Q: What does HSEsol give for Al2GaInN4 (space group #115)?
A: The calculated Eg^dir is 2.775 eV.

Q: What does HSE06@PBE give for Zn2CdMgS4 (space group #38) (+3.6% biaxial strain in the (010) plane, other dimensions held)?
A: The calculated Eg^dir is 2.614 eV.

Task: estimate the GW (G0W0 from PBE) result for rock-salt NaBr (space group Fm-3m).
Answer: calculated Eg^dir 6.489 eV
Experiment gives NaBr (Fm-3m) a band gap of 7.1 eV.

Q: What does PBE give for MgZnAl4O8 (space group F-43m) (+1.2% biaxial strain in the (001) plane)?
A: The calculated Eg^dir is 4.196 eV.

Q: What does HSE06@PBE give for Mo2SSe3 (space group #164) (+1.6% biaxial strain in the (0001) plane)?
A: The calculated Eg^dir is 1.714 eV.

Q: What does HSE06 give for TiHfSrBaO6 (space group #216) (at 5 GPa)?
A: The calculated Eg^dir is 4.097 eV.

Q: What does r2SCAN give for WMoS4 (space group #187) (-1% biaxial strain in the (0001) plane)?
A: The calculated Eg^dir is 1.766 eV.
Measurements on unstrained Mo0.5W0.5S2 (alloy, 2H, P63/mmc) find a smallest direct gap of 1.94 eV (80 K, reflectance spectroscopy).

Q: What does PBEsol give for MoWSe4 (space group #51) (+3% biaxial strain in the (100) plane, other dimensions held)?
A: The calculated Eg^dir is 1.198 eV.
In the lab, unstrained MoWSe4 (alloy, P63/mmc) shows a smallest direct gap of 1.6 eV (80 K, reflectance).

Q: What does vdW-DF-C09 give for SnTiSr2O6 (space group #225) (at 6 GPa)?
A: The calculated Eg^dir is 3.356 eV.

Q: What does WC give for Li7NaO4 (space group #8)?
A: The calculated Eg^dir is 4.302 eV.

Q: What does r2SCAN give for ε-iron monosilicide (space group #198)?
A: The calculated Eg^dir is 0.333 eV.
As measured, it has a smallest direct gap of 0.08 eV (single crystal, 4.2 K, infrared reflectivity and THz spectroscopy).

Task: estimate the r2SCAN+D3(BJ) result for AgCu3O2 (space group Cmce).
Answer: calculated Eg^dir 0.703 eV